DFT results

phonons alone in PBEsol, at 300 K run on D023-ZrGa3 finished: mean free path of electrons at 300 K = 15.7 nm
r2SCAN+rVV10 run on Be(N3)Cl (P-6, No. 174) finished: formation energy = -0.44 eV/atom
HSE06 run on cubic perovskite lead hafnium oxide finished: computed least direct gap = 3.50 eV, density = 10.21 g/cm³, energy above competing phases = 79 meV/atom; vs lab value: PbHfO3 (perovskite, Pbam): band gap 3.4 eV (optical measurement)
HSE06+D3 run on MgGeSb2I4 (P3m1, No. 156) finished: computed band gap = 1.35 eV
r2SCAN, harmonic run on K2CoH5 (P4/mmm, No. 123) finished: lowest optical phonon at Γ (negative if imaginary) by r2SCAN = 109 cm⁻¹, highest phonon at Γ without the LO shift by r2SCAN = 1789 cm⁻¹, lowest phonon among the waves that double the cell (negative if imaginary) by r2SCAN = 26 cm⁻¹, most imaginary phonon (negative, or 0 if there is none) by r2SCAN = 0 cm⁻¹, top of the phonon spectrum by r2SCAN = 1790 cm⁻¹, mean phonon frequency by r2SCAN = 711 cm⁻¹
r2SCAN+rVV10 run on Sr3Mn4Hg2P6 (C2/m, No. 12) finished: mean electron effective mass = 0.38 m_e
the Bethe-Salpeter equation (on r2SCAN's bands) run on Cs2AgIrF6 (Fm-3m) finished: binding energy of the lowest singlet exciton by the Bethe-Salpeter equation = 2.688 eV, height of the lowest singlet exciton above the lowest triplet = 539.7 meV
PBEsol run on ScAg2 (I4/mmm) finished: density = 8.01 g/cm³, states at Fermi level = 0.39 per eV per atom
r2SCAN run on BaAu3Ga (P4/nmm, No. 129) finished: volume = 23.7 Å³/atom
HSE06 run on CaGa2Te4 (P-42m, No. 111) finished: computed least direct gap = 1.46 eV
r2SCAN run on Na2CaPt (Cmcm, No. 63) finished: width of the hyperbolic range of photon energy = 0.00 eV, chroma C* = 8, lightness L* = 78, redness a* = 3, yellowness b* = 8, least plasma energy over polarisations = 3.08 eV
HSE06 run on LiScAs2O7 (C2) finished: computed least direct gap = 6.00 eV
PBEsol run on TaRu3C (Pm-3m), wavelength: 633, thickness: 10 finished: least plasma energy over polarisations = 4.27 eV, ratio of the second-greatest to the greatest of the three principal plasma energies = 1, reflectance at 633 nm = 57 %, plasmonic quality −ε1/ε2 at 633 nm = 0.00, lightness L* = 82, redness a* = -2
the Bethe-Salpeter equation (on r2SCAN's bands) run on Cs4AuCl3 (P4/mmm, No. 123) finished: binding energy of the lowest singlet exciton by the Bethe-Salpeter equation = 0.939 eV, height of the first bright exciton above the lowest singlet = 0.000 meV, separation of the lowest singlet from the first that isn't dark = 0.000 meV, total oscillator strength of the first bright exciton = 1.57 per nm³, best-polarised oscillator strength of the first bright exciton = 4.7 per nm³, height of the lowest singlet exciton above the lowest triplet = 670.4 meV
r2SCAN run on InTiTaO6 (P4_2, No. 77) finished: electronic permittivity = 5.39, lowest optical vibration at Γ = 28 cm⁻¹, highest vibration at Γ, with the longitudinal shift = 837 cm⁻¹, mean frequency of the polar vibrations = 209 cm⁻¹
HSE06 run on NaZr2Se3Br3 (P31m, No. 157) finished: computed band gap = 3.04 eV
r2SCAN run on Fe3ZnC (R-3m, No. 166) finished: largest atomic moment = 2.42 μB, magnetisation = 0.00 T, size of the spin polarisation at Fermi level = 0.0 %, lead of parallel spins over the best other order = -96 meV per magnetic atom
HSE06 run on rhodium orthovanadate (Cmcm, No. 63) finished: computed least direct gap = 2.36 eV
r2SCAN+D4 run on Zn3Te2I2 (Pmc21) finished: density = 5.19 g/cm³, energy above competing phases = 7 meV/atom
the Bethe-Salpeter equation (on r2SCAN's bands) run on Hg2Zn2(SO4)3 (R-3c, No. 167) finished: binding energy of the lowest singlet exciton by the Bethe-Salpeter equation = 1.169 eV, height of the first bright exciton above the lowest singlet = 0.000 meV, separation of the lowest singlet from the first that isn't dark = 0.000 meV, total oscillator strength of the first bright exciton = 2.83 per nm³, best-polarised oscillator strength of the first bright exciton = 8.5 per nm³, height of the lowest singlet exciton above the lowest triplet = 997.0 meV
r2SCAN+rVV10 run on RbHI2 (I4/mcm, No. 140) finished: volume = 36.4 Å³/atom
r2SCAN, from the elastic constants run on 3R-copper aluminum dioxide finished: longitudinal sound speed of a polycrystal = 7.72 km/s, shear sound speed of a polycrystal = 4.15 km/s, Debye temperature from the elastic constants = 622 K
r2SCAN run on V6Al2H3 (R32, No. 155) finished: formation energy = -0.27 eV/atom
r2SCAN run on MgHg3 (Imm2) finished: density = 10.99 g/cm³, energy above competing phases = 31 meV/atom, cohesive energy = 0.86 eV/atom, states at Fermi level = 0.33 per eV per atom